Computed values

Within r²SCAN, Co2PbF10 (C2) is found to have a largest spin moment on one atom of 3.150 μB.
Within PBEsol, Na2FeSnS4 (Fmm2) (fixed Ag2FeSnS4 cell) is found to have a largest spin moment on one atom of 3.062 μB.
Cr4ZrSe8 (P-3m1) (under biaxial strain of +2.25% in the (0001) plane) was studied in HSE06, where its largest spin moment on one atom equals 3.101 μB.
Within r²SCAN, CrAlF6 (P4/mmm) (parallel spin configuration) is found to have a largest spin moment on one atom of 2.350 μB.
Within r²SCAN, VSe2 (R3m) (under 0.5 GPa) is found to have a largest spin moment on one atom of 1.117 μB.
Sr2UCu2S5 (C2/m) ([001]–[010] shear strain: +1.5%) was studied in optPBE-vdW, where its largest spin moment on one atom equals 1.969 μB.
Within SCAN, Mg2MoInO6 (R3) (under biaxial strain of +2% in the (0001) plane) is found to have a largest spin moment on one atom of 0.860 μB.
Within EV93, Sr3NiPtO6 (R-3c) is found to have a largest spin moment on one atom of 1.544 μB.
Within LDA, CsMnCl3 (Pm-3m) is found to have a largest spin moment on one atom of 4.085 μB, a magnetocrystalline anisotropy (positive for an easy axis) of 0.000 meV/atom, a magnetocrystalline anisotropy per volume (positive for an easy axis) of 0.000 MJ/m³ and an orbital moment of the most magnetic element of 0.010 μB.
C10H14N4NiO10 (P-1) was studied in HSE06, where its largest spin moment on one atom equals 1.757 μB.
V2OH2F2 (C2/c) ([010]–[001] shear strain: +2.4%) was studied in r²SCAN, where its largest spin moment on one atom equals 1.563 μB, its energy relative to the unstrained cell equals 1.335 meV/atom and its shear stress equals 1.631 GPa.
Ru2Ir9Co (P4/mmm) (-1% biaxial strain in the (100) plane) was studied in optPBE-vdW (remark: doubtful), where its largest spin moment on one atom equals 0.377 μB.
Within HSE03, CsKUBr6 (F-43m) (+1% biaxial strain in the (111) plane) (remark: doubtful: the cells may be in different spin or electronic states, so their differences needn't come from the stated change) is found to have a largest spin moment on one atom of 2.043 μB.
ZnNiO2 (R3m) (↑↑↓↓ spin order) was studied in rev-vdW-DF2+U, where its largest spin moment on one atom equals 1.572 μB and its energy relative to the parallel start equals 72.24 meV per Ni atom.
alpha-NiMoO4 (C2/m) (+1.6% biaxial strain in the (100) plane) was studied in HSE06, where its largest spin moment on one atom equals 1.749 μB, its energy relative to the unstrained cell equals 4.129 meV/atom and its mean in-plane stress, positive in tension equals 3.330 GPa. When unstrained NiMoO4 (C2/m) is measured, the ordered moment is 1.45 μB (for Ni, 1.5 K, neutron powder diffraction).
Within HSE06, BaTi2AlO6 (Cm) (+1% strain applied along the [001] axis) is found to have a largest spin moment on one atom of 0.882 μB.
Within PBEsol+U, MnHgI2 (C2/m) is found to have a largest spin moment on one atom of 4.718 μB.
Within CAM-B3LYP, Li2PbMnCl6 (P-1) (spins 120° spiral) is found to have a largest spin moment on one atom of 4.537 μB and an energy relative to the parallel start of -0.598 meV per Mn atom.
Within MVS, Sr2RuBiO6 (Fm-3m) is found to have a largest spin moment on one atom of 2.273 μB.
Sr2La2NiW2O12 (R-3m) (at 5 GPa) was studied in HSE06, where its largest spin moment on one atom equals 1.695 μB. Experiment gives Sr2La2NiW2O12 (R-3) at ambient pressure an ordered moment of 1.84 μB (for Ni, 1.7 K, neutron powder diffraction).
Within HSEsol, Bi2VAlO6 (P4/mmm) is found to have a largest spin moment on one atom of 1.737 μB.
NiCrF5 (C2/c) was studied in HSE06, where its largest spin moment on one atom equals 2.878 μB.
Within PBEsol+SOC, LaCuF6 (R-3m) is found to have a largest spin moment on one atom of 1.065 μB and a largest orbital moment on one atom, in size of 0.088 μB.
Within AM05+U, AmOCl (P4/nmm) (+0.75% strain applied along the [110] axis) is found to have a largest spin moment on one atom of 6.116 μB.
Within PBEsol, VGaF3 (Pm-3m) (-2% biaxial strain in the (001) plane) is found to have a largest spin moment on one atom of 2.183 μB, an energy relative to the unstrained cell of 6.682 meV/atom and a mean in-plane stress, positive in tension of -4.079 GPa.
Within HSE06, trigonal FeGa2S4 (ferromagnetic (0001) planes stacked antiferromagnetically) is found to have a largest spin moment on one atom of 3.552 μB.
Within mBEEF, BaFeSeO6 (P312) (on the lattice of BaFeTeO6) is found to have a largest spin moment on one atom of 1.765 μB.
Rb2MnF6 (P63mc) (spins ferromagnetic) was studied in r²SCAN, where its largest spin moment on one atom equals 2.781 μB.
hexagonal U3O8 was studied in PBEsol, where its largest spin moment on one atom equals 0.565 μB.
TiVO3 (R3c) was studied in HSE06 (remark: not the ground state), where its largest spin moment on one atom equals 2.408 μB.
Within HSE06, Na6CrFeSi2C2O14 (Pm) (remark: not the ground state) is found to have a largest spin moment on one atom of 4.129 μB.
Within HSE06, Y2MnS4 (Fd-3m) (+1% uniaxial strain along [001]) is found to have a largest spin moment on one atom of 4.300 μB.